DFT results

| compound | space group | system | theory | plasma frequency of the conduction electrons [eV] | measured |
|---|---|---|---|---|---|
| Cu3 Po4 Zn1 | No. 121 | - | r2SCAN+rVV10, from the optical spectrum | 4.10 | - |
| covellite CuS | No. 194 | - | r2SCAN, from the optical spectrum | 3.42 | CuS (P63/mmc): plasma energy 4.02 eV (nanostructure, Drude fit) |
| Cu5 Hg1 Se4 Sn2 Te4 | No. 111 | wavelength: 633, thickness: 10 | r2SCAN, from the optical spectrum | 1.79 | - |
| Ga8 Ge1 | No. 69 | - | r2SCAN, from the optical spectrum | 9.53 | - |
| Al | No. 194 | - | r2SCAN, from the optical spectrum | 10.56 | Al (Fm-3m): plasma energy 12.5 eV (Drude fit to optical data) |
| Ba1 Te3 Y2 | No. 164 | - | r2SCAN, from the optical spectrum | 3.64 | - |
| 1T-Nb₂CS₂ | No. 164 | - | r2SCAN, from the optical spectrum | 3.89 | - |
| Hf1 N4 Sc3 | No. 221 | - | r2SCAN, from the optical spectrum | 5.09 | - |
| Hf3Te2 | I4/mmm | - | r2SCAN, from the optical spectrum | 3.05 | - |
| HgB4N4 | P-6m2 | - | r2SCAN, from the optical spectrum | 3.39 | - |
| IrTe5 | P-3m1 | - | r2SCAN, from the optical spectrum | 4.28 | - |
| In2 Ni1 Sr6 | No. 189 | wavelength: 633, thickness: 10 | PBEsol, from the optical spectrum | 1.92 | - |